Simulation summary

GeS(11-20) slab in R3m, 5.6-Å-thick slab by BLYP → IP 4.4 eV [experiment: GeS (orthorhombic (GeS-type, Pnma)): ionisation energy = 5.7 eV (photoemission)]
Ga4SbAs3 in P-43m, neutral Ga vacancy, 32-atom cell, from the pure elements by PBEsol → E_f 2.6 eV
MgHfN2(110) slab in I-42d, 5.1-Å-thick slab by optB88-vdW → IP 3.8 eV
Cu2WS2Se2 in P2, two-dimensional (2D) nanosheet, number of layers: 1 by PET-OMat-S+D3(BJ) (machine-learned potential) → cleavage energy 0.4 J/m^2
NbSiAs, (100) film, about 10 Å thick by WC → E_vac − E_F 4.4 eV
ordered AlAs0.25P0.75 in P-43m by PET-MAD-S 1.6+D3(BJ) (machine-learned potential) → bulk modulus K 79 GPa
Ni3N in P6322 by PBEsol → electronic DOS in a window of about ±0.2 eV centered on the Fermi energy 0.610 states/eV per atom
TaNbO5 in Pm, neutral vacant oxygen site (Va_O) (site 5 of 5), calculated in a cell of 28 atoms by PBEsol → mean radial shift ⟨Δr⟩ of the defect's first neighbours (negative if inward) 0.308 Å, largest host-atom relaxation distance 0.376 Å
TiSn2S3Se3 in R3 by SevenNet-0+D3(BJ) (machine-learned potential) (remark: without LO-TO splitting) → highest optical phonon frequency at Γ 289 cm-1
orthorhombic NiGe(100) slab, 10.6-Å-thick slab by PBE → E_vac − E_F 4.6 eV
ordered WGe0.5Si0.5O4 in Pmmm, neutral germanium antisite on the tungsten site (Ge_W) (site 1 of 2), calculated in a cell of 36 atoms by PBE → electronic DOS in a window of about ±0.4 eV centered on the Fermi energy 0.233 states/eV per atom
L10 NiFe(110) slab, 7.0-Å-thick slab by r2SCAN → electronic DOS in a window of about ±0.2 eV centered on the Fermi energy 0.889 states/eV per atom, electron spin polarization in an energy window around E_F -70.56 %, maximum atom-resolved spin moment 3.152 μ_B